Formula, Symmetry, Case, Method, Remark, Result, lab value
InGa2N3 (indium gallium nitride), P3m1, +2.4% biaxial strain parallel to (0001), ωB97X, -, calculated smallest direct gap 6.112 eV, -
V6RhGa, Pm-3, -, HSE06, -, density of states within about 0.2 eV of the Fermi level 0.715 states/eV per atom; shear modulus (Hill average) 87.88 GPa; Young's modulus (Hill average) 232.7 GPa; elastic constant C11 384.5 GPa; elastic constant C12 138.3 GPa; elastic constant C44 69.94 GPa, -
TlGaO2Cl2, C2/c, -, r2SCAN+D3(BJ), -, volume 18.6 Å³ per atom, -
Ta4Mo intermetallic, R-3m, -, PBEsol, -, bulk modulus 221 GPa, -
HfS5SeSn2, Cm, [001] axis strained uniaxially by -1.5%, PET-MAD-S 1.6+D3(BJ) (machine-learned potential), without LO-TO splitting, highest zone-center phonon frequency 339 cm⁻¹, -
CaCu2SiTe4, I-42m, -, LDA, -, formation energy -0.36 eV per atom, -
Cu2InGaSe4 (copper indium gallium selenide), I-4, -, PET-OMAD-S (machine-learned potential), -, volume 22.8 Å³ per atom, -
NaPtPS4, I4/mcm, -, HSE12, -, volume 24.3 Å³ per atom, -
HfNbZnIn intermetallic, P4mm, -, LDA, -, calculated band gap 0.00 eV, -
BiCrCuO6Sc, Cm, -, r2SCAN+rVV10, -, formation energy -2.03 eV per atom, -
TiPdSi, P-62m, -, HSE06, -, density of states within about 0.2 eV of the Fermi level 0.338 states/eV per atom, -
Mg3GaO (magnesium gallium oxide), Pm-3m, -, HISS, -, volume 15.2 Å³ per atom, -
Ag3PO4, P-3m1, -0.5% uniaxial strain along [11-20], PET-OMAD-S (machine-learned potential), -, lowest optical phonon at the zone centre (negative if imaginary) 47.88 cm⁻¹, -
BaO3Sb, C2/m, -, MACE-MPA-0 (machine-learned potential), without LO-TO splitting, highest zone-center phonon frequency 564 cm⁻¹, "BaO3Sb (breathing-distorted cubic perovskite, Fm-3m): highest zone-centre phonon = 672 cm⁻¹ (powder, Raman scattering)"
AsPtS, Pmn21, -, SevenNet-l3i5 (machine-learned potential), -, formation energy -0.40 eV per atom, -
Pd3Se2 (palladium selenide), R32, 5 GPa, r2SCAN, -, lattice constant a 6.371 Å; lattice constant c 7.708 Å; density 8.772 g/cm³; mean distance to the nearest neighbour 2.502 Å; shortest distance from Pd to its first shell of neighbours 2.502 Å; longest distance from Pd to its first shell of neighbours 2.751 Å, -
ZnP2, I4122, -, MN15-L, -, hole mass (harmonic mean over directions) 0.286 m_e, "ZnP2 (P21/c): hole mass = 4.27 m_e (along a, exciton reflectivity and transmission spectra)"
β-barium hexafluorozirconate, -, -, PBEsol, -, lowest optical phonon at the zone centre (negative if imaginary) 29.25 cm⁻¹, -
NaAg2AuS2, C2/m, -, HSE12, -, highest zone-centre vibration of the computed cell 349.4 cm⁻¹, -
Cu3Sc2AlO6, C2/m, -, r2SCAN, -, energy of mixing from CuAlO2 and CuScO2 in the R-3m structure 32.29 meV/atom, -
Zr2S (zirconium sulfide), P63/mmc, -, r2SCAN, -, density 5.809 g/cm³; mean distance to the nearest neighbour 2.653 Å; lattice constant a 3.446 Å; lattice constant c 11.92 Å; mean distance from the Zr site to its 3 nearest neighbours 2.653 Å, -
low cristobalite (silicon dioxide), -, [001] axis strained uniaxially by +2%, HSE06, -, calculated band gap 7.36 eV, "unstrained SiO2 (quartz, P3121): band gap = 9.0 eV (approximate)"
Zn3Al5 intermetallic, R-3m, -, r2SCAN, -, density 4.439 g/cm³; mean distance to the nearest neighbour 2.767 Å; lattice constant a 5.659 Å; lattice constant c 13.40 Å; mean distance from the Al site to its 6 nearest neighbours 2.767 Å, -
Ti3Mn, Immm, at 3 GPa, r2SCAN, -, lowest optical phonon at the zone centre (negative if imaginary) 92.83 cm⁻¹, -